Computed values

Q: What does GW (G0W0@PBE) give for C7 Si1 [P-43m, No. 215] ((001) biaxial strain, ε = +2.4%)?
A: The calculated smallest direct gap is 3.432 eV.

Q: What does HSE06@PBE give for cadmium(II) chloride [R-3m, No. 166] ([1-100], [0001] shear strain component = +4.5%)?
A: The calculated smallest direct gap is 4.962 eV.
As measured, unstrained CdCl2 (R-3m) has a band gap of 6.4 eV (single crystal, near-normal-incidence reflectance).

Task: estimate the HSE06 hybrid DFT result for ilmenite sodium antimonate ((0001) biaxial strain, ε = +1%).
Answer: calculated smallest direct gap 4.500 eV
Measurements on unstrained NaSbO3 (ilmenite, R-3) find a band gap of 3.6 eV.

Task: estimate the DFT (PBEsol) result for Hf1 Li2 Mo1 O6 [R3, No. 146].
Answer: calculated smallest direct gap 2.591 eV

Task: estimate the PBE0 result for ordered Cd0.5Zn0.5S [P3m1, No. 156].
Answer: calculated smallest direct gap 3.006 eV

Q: What does PBE+D3(BJ) give for SiC [P3m1]?
A: The calculated smallest direct gap is 2.915 eV.
Experiment gives SiC (3C, F-43m) a smallest direct gap of 6.0 eV (298 K).

Task: estimate the HSE06@PBE result for a freestanding sheet of Cd1 Mo1 O6 Se1 (strained +3% along both in-plane axes).
Answer: calculated smallest direct gap 4.976 eV

Task: estimate the PBE+D3(BJ) result for AlBNP [R3m].
Answer: calculated smallest direct gap 1.715 eV

Task: estimate the HSE06 hybrid DFT result for ordered Ta1.5Nb0.5O5 [Pm, No. 6].
Answer: calculated smallest direct gap 4.361 eV

Task: estimate the HSE06 hybrid DFT result for cubic perovskite ScLaO3.
Answer: calculated smallest direct gap 4.197 eV
Experiment gives ScLaO3 (Pnma) a band gap of 6.0 eV (onset of optical conductivity).

Q: What does PBEsol0 give for sphalerite (zinc sulphide) ((001) biaxial strain, ε = +1.6%)?
A: The calculated smallest direct gap is 3.618 eV.
When unstrained ZnS (β, F-43m) is measured, the band gap is 3.66 eV.

Task: estimate the r2SCAN meta-GGA result for In2 Lu1 N4 Sc1 [Cm, No. 8].
Answer: calculated smallest direct gap 1.720 eV

Q: What does HSE03 give for Rb2TeCl3Br3 [R3m]?
A: The calculated smallest direct gap is 3.036 eV.

Task: estimate the DFT (PBE) result for La1 Nb1 O8 Si2 [I-4m2, No. 119] ((100) biaxial strain, ε = +1.6%).
Answer: calculated smallest direct gap 2.250 eV

Q: What does HSE06@PBE give for ordered Mg0.5Zn0.5O [Pm, No. 6]?
A: The calculated smallest direct gap is 3.481 eV.
As measured, Mg0.5Zn0.5O (alloy, P63mc) has a band gap of 4.5 eV (film).

Task: estimate the PBE0@PBE result for As1 O8 P1 Pb3 [R3m, No. 160] (under an applied pressure of 4 GPa).
Answer: calculated smallest direct gap 5.340 eV

Task: estimate the DFT (PBEsol) result for C5 Ge1 Si5 Sn1 [R3, No. 146] ((0001) biaxial strain, ε = -2%).
Answer: calculated smallest direct gap 1.971 eV

Task: estimate the DFT (PBEsol) result for Cl6 Cs1 Pb2 Rb1 [P4/mmm, No. 123].
Answer: calculated smallest direct gap 1.849 eV

Task: estimate the r2SCAN+D3(BJ) result for rubidium germanium iodide [Pm-3m, No. 221] (lattice fixed to that of CsGeI3).
Answer: calculated smallest direct gap 0.539 eV

Q: What does r2SCAN+rVV10 give for BN [P-6m2]?
A: The calculated smallest direct gap is 5.090 eV.
Experiment gives BN (hexagonal (layered), P63/mmc) a smallest direct gap of 6.42 eV (film, 300 K, photocurrent excitation spectroscopy).

Q: What does HSE06@PBE give for SiP2O7 [P63/m] (+2% biaxial strain in the (0001) plane, other dimensions held)?
A: The calculated smallest direct gap is 7.869 eV.

Q: What does MS2 give for K2 Nb1 O6 Ta1 [R3m, No. 160]?
A: The calculated smallest direct gap is 2.438 eV.

Task: estimate the PBE0@PBE result for Be3ZnO4 [I-42m] (+1.5% biaxial strain in the (001) plane, other dimensions held).
Answer: calculated smallest direct gap 6.880 eV

Q: What does GW (G0W0@PBE) give for hafnium orthosilicate [F-43m, No. 216]?
A: The calculated smallest direct gap is 7.095 eV.